Simulation summary

WCl3Br (C2/m), substitutional tellurium impurity at the bromine site, 1 in 6
functional: HSE06+D3(BJ)
calculated largest spacing between adjacent energy levels near the Fermi level: 0.891 eV
calculated energy separation between the highest filled and lowest empty states: 0.891 eV
highest spin magnetic moment among all atomic sites: 0.658 μ_B

InSb3Se6 (P21/m), (010) slab, 8.2 Å film
functional: DFT-PBEsol
calculated minimum direct band gap: 1.079 eV

V2CS2 (P-3m1), neutral carbon-site vacancy, 35-atom cell
functional: DFT (LDA)
D(E) averaged from about 0.4 eV below to about 0.4 eV above EF: 0.492 states/eV per atom

Sn2Ge3SSe4 (Cm), neutral germanium-site vacancy (site 1 of 3), 30-atom cell
functional: DFT-PBEsol
average outward displacement of the defect's nearest neighbors: 0.114 angstrom
largest displacement of a host atom: 0.245 angstrom

Cr2Rh3 (I4/mmm), neutral helium in an interstitial position, 25-atom cell
functional: DFT (r2SCAN)
largest displacement of a host atom: 0.297 angstrom

ZrSe2 (zirconium diselenide) (P63mc), 2D sheet, 1 layer
functional: HSE06+D3
CBM depth below vacuum: 4.98 eV
experimental value: ZrSe2 (P-3m1): electron affinity = 5.02 eV ((001) face, photoemission threshold minus known band gap)

Ag2NiAu (Cmmm)
functional: PET-OMat-S (machine-learned potential)
mean atomic volume: 15.9 Å3/atom

Cd3Zn3S2Se4 (Pm), substitutional tellurium impurity at the sulfur site (next to 2 Cd and 2 Zn), 1 in 4
functional: hybrid DFT (HSE06)
remark: doubtful: it includes the strain energy of another functional's geometry
substitution energy: 0.82 eV